DFT results

When orthorhombic TlAlSiO₄ in Pnma, #62 is calculated with DD-RSH-CAM with spin-orbit coupling, the calculated bandgap energy is 6.15 eV. When tetragonal Ga₃AlSb₄ in I-42m, #121 is calculated with HSE, the calculated bandgap energy is 1.06 eV. We ran DD-RSH-CAM with spin-orbit coupling on rhombohedral TiGeCl₆ in R3, #146 and found that its calculated bandgap energy is 3.43 eV. We ran r2SCAN+rVV10 on monoclinic La₃YIn₄Bi₄Sb₄ in Pm, #6 and found that its calculated bandgap energy is 0.00 eV. We ran HSE on trigonal PtCrNbO₆ in P312, #149 and found that its calculated bandgap energy is 2.47 eV. We ran HSE06+D3 on AgGe2P3 in Cmc21 and found that its calculated bandgap energy is 1.26 eV. We ran HSE on Na3HTe in P63/mmc and found that its calculated bandgap energy is 3.43 eV. When monoclinic double perovskite Sr₂DyTaO₆ is calculated with HSE (remark: 4f levels left out), the calculated bandgap energy is 5.48 eV. When orthorhombic MnPdO₄ in Fdd2, #43 is calculated with r2SCAN+U, the calculated bandgap energy is 0.46 eV. We ran HSE on monoclinic Cs₄HgGa₂SiTe₈ in Cc, #9 and found that its calculated bandgap energy is 1.27 eV. When trigonal ScSnSe₃ in P-31m, #162 is calculated with HSE, the calculated bandgap energy is 1.01 eV. We ran HSE on tetragonal BeSi₅C₄N₂ in P-4m2, #115 and found that its calculated bandgap energy is 2.65 eV. When Sr2InSbO6 in P21/c is calculated with HSE, the calculated bandgap energy is 3.63 eV. When it is measured, the band gap is 4.2 eV (powder, diffuse reflectance). We ran r2SCAN+rVV10 on tetragonal Li₂BaGeSe₄ in I-42m, #121 and found that its calculated bandgap energy is 1.70 eV. Experimentally, it has a band gap of 2.4 eV (tetragonal). We ran HSE on orthorhombic CuPd₃O₄ in Pmna, #53 and found that its calculated bandgap energy is 1.78 eV. When tetragonal SeO₂ in P4₂/mbc, #135 is calculated with DD-RSH-CAM with spin-orbit coupling, the calculated bandgap energy is 6.55 eV.